Computed values

According to HSE06, the (110) surface of ScIrCoIn (space group F-43m) (8.9 Å film) has an E$_{vac}$ − E$_F$ of 4.2 eV.

According to r²SCAN, a (0 0 1)-oriented CrPdAs surface (space group Pnma, #62) (d$_{slab}$ = 11.3 Å) has an electronic DOS in a window of about ±0.2 eV centered on the Fermi energy of 0.437 states/eV per atom, a spin polarization P close to the Fermi level of 28.00 % and a largest atomic spin magnetic moment of 3.591 μB.

According to PBEsol+DMFT, Fe$_4$NiInGa (space group Cm, #8) has a largest screened d-shell local moment in the paramagnetic phase of 2.077 μB and a maximum short-time (τ = 0) d-shell moment of 2.474 μB.

According to PBEsol, a (1 1 0)-oriented Au$_2$Ag$_7$Ga$_2$ surface (space group C2/m, #12) (d$_{slab}$ = 9.3 Å) has an E$_{vac}$ − E$_F$ of 4.6 eV.

According to PBE0, a neutral vacancy on the Rb sublattice (site 2 of 2) in Rb$_2$TlInO$_4$ (space group P2/m, #10) (32-atom host supercell) has a calculated energy separation between the highest filled and lowest empty states of 0.000 eV, a total spin magnetic moment of the cell of 1 μB and a largest atomic spin magnetic moment of 0.166 μB.

At the LDA level, SrRuO3 (space group Imma) shows an electronic DOS in a window of about ±0.4 eV centered on the Fermi energy of 0.715 states/eV per atom, a spin polarization P close to the Fermi level of -6.33 % and a largest atomic spin magnetic moment of 0.644 μB. Experimentally, SrRuO3 (Pnma) has an ordered moment of 1.4 μB (for Ru, neutron powder diffraction).

At the HSE06 level, a C-on-O substitution in pyrite-type iridium dioxide (1-in-16 replacement) shows an electronic DOS in a window of about ±0.4 eV centered on the Fermi energy of 0.457 states/eV per atom.

According to HSE06, a Mo-on-Ge substitution in stannite Cu$_2$HgGeS$_4$ (space group I$\bar{4}$2m, #121) (1-in-5 replacement) has a calculated energy separation between the highest filled and lowest empty states of 0.798 eV.

At the r²SCAN level, Te substituting for Se in Ag2CdSiS2Se2 (space group C2) (1 in 8) shows a substitution energy E$_{sub}$ of 0.6 eV.

At the r2SCAN+D3(BJ)-ATM level, a neutral interstitial C atom in Ag$_2$In (space group Pnma, #62) (24-atom host supercell) shows an electronic DOS in a window of about ±0.4 eV centered on the Fermi energy of 0.260 states/eV per atom.

According to BEEF-vdW, NbTa7Mo (space group Imm2) has a calculated energy band gap of 0.0 eV.

At the r²SCAN level, a (010) film of Ca2AlSi (about 11 Å thick (on the ordered crystal's own axes), with Sr for the outermost Ca) shows an E$_{vac}$ − E$_F$ of 3.1 eV.